{"compound": "Rb2KNaS6", "space_group": "Cm", "method": "HSE06@PBE", "calculated band gap [eV]": 2.37}
{"compound": "LiGaS2", "system": "slab model of the (11-20) surface, about 8 Å thick (on the ordered crystal's own axes)", "method": "PBE0@PBE", "calculated band gap [eV]": 3.96}
{"compound": "chalcopyrite CuAlS2", "space_group": "I-42d", "method": "DFT-PBE", "calculated band gap [eV]": 1.62, "measured": "band gap = 3.5 eV (chalcopyrite, direct)"}
{"compound": "YNiSi3(100) surface", "space_group": "Cmmm", "system": "3.9 Å film", "method": "DFT-PBE", "calculated band gap [eV]": 0.00, "measured": "bulk YNiSi3 (Cmmm): band gap = 0 eV (a metal, no gap)"}
{"compound": "InSb", "system": "slab model of the (110) surface, about 14 Å thick, with N for the outermost Sb", "method": "DFT (LDA)", "calculated band gap [eV]": 0.00}
{"compound": "Na2PdC2", "space_group": "P-3m1", "method": "DFT-PBEsol", "calculated band gap [eV]": 0.71, "measured": "smallest direct gap = 2.09 eV (powder, diffuse reflectance)"}
{"compound": "quartz (SiO2)", "space_group": "P3221", "system": "(0001) facet, 9.1 Å film", "method": "WC", "calculated band gap [eV]": 3.77, "measured": "bulk SiO2 (quartz, P3121): band gap = 9.0 eV (approximate)"}
{"compound": "GaAl4Sb5(010) surface", "space_group": "Imm2", "system": "10.9 Å film", "method": "AM05", "calculated band gap [eV]": 0.60, "measured": "Al0.8Ga0.2Sb (alloy, F-43m): band gap = 1.49 eV (300 K, cast ingot, p-type 8.6e17 to 2.8e18 cm-3, optical)"}
{"compound": "CdZnS2(11-20) surface", "space_group": "P3m1", "system": "5.9 Å film", "method": "PBE0@PBE", "calculated band gap [eV]": 4.08}
{"compound": "Bi4SSe5", "space_group": "Pm", "system": "nanosheet, 1 layer", "method": "PBE+D3(BJ)", "calculated band gap [eV]": 0.97}
{"compound": "SnPtS2Se2", "space_group": "Pm", "system": "nanosheet, 1 layer", "method": "r²SCAN+rVV10", "calculated band gap [eV]": 1.06}
{"compound": "Na2MnN2(11-20) surface", "space_group": "P-3m1", "system": "8.9 Å film", "method": "DFT (LDA)", "calculated band gap [eV]": 0.00}